Computed values

TiWCP (R3m) / PET-OMat-S (machine-learned potential) / average volume per atom: 12.9 A^3/atom
B2 TiRu / PET-MAD-S 1.6 (machine-learned potential) / average volume per atom: 14.5 A^3/atom; vs measured: volume 14.42 Å³/atom (diffraction)
SiO2 (P6_222) / DFT-PBEsol / average volume per atom: 13.8 A^3/atom; vs measured: volume 13.23 Å³/atom (diffraction)
Mg6CdHgZn4O12 (P1) / DFT (LDA) (remark: doubtful: the cell isn't fully relaxed) / average volume per atom: 12.4 A^3/atom
CuSiO3 (Pmma) / PBE+D3(BJ) (remark: not the ground state) / average volume per atom: 11.5 A^3/atom; vs measured: CuSiO3 (R-3): volume 15.50 Å³/atom (diffraction)
1T-TiSe2 (P-3m1) / PBE+D2 / average volume per atom: 21.9 A^3/atom; vs measured: volume 21.80 Å³/atom (diffraction)
Cd2Ni5Zn5 (P-3m1) / MACE-MPA-0 (machine-learned potential) / average volume per atom: 14.6 A^3/atom
BeZn2Te3 (Imm2) / DFT-PBEsol / average volume per atom: 25.8 A^3/atom
YAgSb2 (P4/nmm) / CHGNet 0.3.0 (machine-learned potential) / average volume per atom: 25.1 A^3/atom
W3Mo (Immm) / PET-MAD-S 1.6 (machine-learned potential) / average volume per atom: 15.9 A^3/atom
TaW2 (Fmmm) / DFT-PBEsol / average volume per atom: 16.2 A^3/atom
ZnAl2Se4 (Fd-3m) / DFT-PBE / average volume per atom: 22.3 A^3/atom; vs measured: ZnAl2Se4 (I-4): volume 23.58 Å³/atom (diffraction)